First-principles data

Calculations on TiRuO3 in R-3 with DFT (PBEsol) yield a volume of 10 Å³/atom. Calculations on orthorhombic TaZr<sub>2</sub>Si<sub>6</sub> in C222 with PET-OMat-S (machine-learned potential) yield a volume of 16 Å³/atom. With r2SCAN meta-GGA, we obtain for L1₂-ordered AgPt<sub>3</sub> (-1.6% uniaxial strain along [001]) a density of 18.46 g/cm³, a mean distance to the nearest neighbour of 2.794 Å, a shortest distance from Ag to its first shell of neighbours of 2.794 Å, a longest distance from Ag to its first shell of neighbours of 2.826 Å and a mean transverse strain of 0.689 %. With HSE06 hybrid DFT, we obtain for A15 V<sub>3</sub>Si in Pm-3n (+0.8% uniaxial strain along [111]) a lowest optical phonon at the zone centre (negative if imaginary) of -355.9 cm⁻¹. Calculations on triclinic VTaO<sub>5</sub> in P-1 with HSE06 hybrid DFT yield a volume of 11 Å³/atom. Measurements on VTaO5 (Pnma) find a volume of 16.19 Å³/atom (diffraction). Calculations on LaAgOSe in P4/nmm with DFT (PBEsol) yield a volume of 19 Å³/atom. With DFT (PBEsol), we obtain for cubic NbZr in Pm-3m (remark: without LO-TO splitting) a top optical phonon of 185 cm-1. Calculations on Ta2NbWS6 in R3 with DFT (PBEsol) yield a density of states within about 0.2 eV of the Fermi level of 0.549 states/eV per atom, a shear modulus (Hill average) of 60.64 GPa, a Young's modulus (Hill average) of 160.9 GPa, an elastic constant C11 of 183.5 GPa, an elastic constant C12 of 121.3 GPa and an elastic constant C13 of 138.8 GPa. With DFT (PBEsol), we obtain for hexagonal BaSiTeO<sub>6</sub> in P-6c2 (remark: doubtful) a hole mass (harmonic mean over directions) of 1.832 m_e. With rVV10, we obtain for monoclinic Nb<sub>2</sub>PdS<sub>4</sub>Se<sub>2</sub> in C2/m (-0.5% uniaxial strain along [010]) a volume of 21 Å³/atom. Calculations on monoclinic Zn<sub>2</sub>Mg<sub>2</sub>STe<sub>2</sub>Se in Pm with PET-MAD-S 1.6 (machine-learned potential) yield a volume of 27 Å³/atom. Calculations on orthorhombic AuTa<sub>5</sub> in Cmmm with r2SCAN meta-GGA yield a lattice constant a of 4.631 Å, a lattice constant b of 13.48 Å, a lattice constant c of 3.407 Å, a density of 17.20 g/cm³ and a mean distance to the nearest neighbour of 2.808 Å. Calculations on Au5Ge in P-1 with HSE06 hybrid DFT yield a density of states within about 0.4 eV of the Fermi level of 0.274 states/eV per atom. With PBEsol+DMFT, we obtain for tetragonal Be<sub>3</sub>Fe in P4/mmm (remark: not the ground state) a largest lasting moment of a d shell in the paramagnet of 0.787 μB, a largest instantaneous moment of a d shell of 1.674 μB and a mass enhancement of the quasiparticles of 2.353. With r²SCAN+D3(BJ), we obtain for ZnAs2Te in R3m a volume of 25 Å³/atom. Calculations on orthorhombic PtTa in Cmcm with rMS-RPBEl yield a volume of 16 Å³/atom. With HSE06 hybrid DFT, we obtain for monoclinic GaIn<sub>2</sub>Y<sub>6</sub>P<sub>3</sub> in C2/m (+1% biaxial strain in the (010) plane, other dimensions held) a density of states within about 0.4 eV of the Fermi level of 0.380 states/eV per atom, an energy relative to the unstrained cell of 2.513 meV/atom and a mean in-plane stress, positive in tension of 1.496 GPa. Calculations on 2H-WS<sub>2</sub> with HSE06+D3 yield a lattice constant a of 3.144 Å, a lattice constant c of 12.58 Å, a density of 7.646 g/cm³, a mean distance to the nearest neighbour of 2.391 Å, a shortest distance from S to its first shell of neighbours of 2.391 Å and a longest distance from S to its first shell of neighbours of 2.391 Å. Experimentally, it has a = 3.18 Å (tungstenite) and a density of 7.5 g/cm³ (hexagonal, 298 K). Calculations on Rh in I4/mmm with DFT-LDA yield a volume of 14 Å³/atom. When Rh (Fm-3m) is measured, the volume is 13.75 Å³/atom (diffraction). Calculations on trigonal SnAg<sub>2</sub>F<sub>6</sub> in P-31m (on the lattice of Na2SnF6) with DFT (PBEsol) (remark: doubtful) yield a mean electronic relative permittivity of 3.319 and a long-wavelength refractive index (mean over directions) of 1.822. With HSE06 hybrid DFT, we obtain for Al2BiSe in R-3m a lowest optical phonon at the zone centre (negative if imaginary) of 59.60 cm⁻¹. With MACE-MPA-0 (machine-learned potential), we obtain for trigonal ZrSrSO<sub>6</sub> in P312 a lowest optical phonon at the zone centre (negative if imaginary) of 68.00 cm⁻¹. With r2SCAN meta-GGA, we obtain for cubic Mo<sub>3</sub>Ti in Fm-3m a density of 8.959 g/cm³, a mean distance to the nearest neighbour of 2.724 Å, a lattice constant a of 6.290 Å and a shortest distance from Mo to another atom of 2.724 Å. Calculations on Sc4Al2CN in P-3m1 with PET-MAD-S 1.6 (machine-learned potential) yield an elastic constant C44 of 56.34 GPa, a Poisson's ratio (Hill average) of 0.220, a longitudinal speed of sound in a polycrystal of 7.274 km/s, a transverse speed of sound in a polycrystal of 4.359 km/s and an elastic Debye temperature of 560.8 K.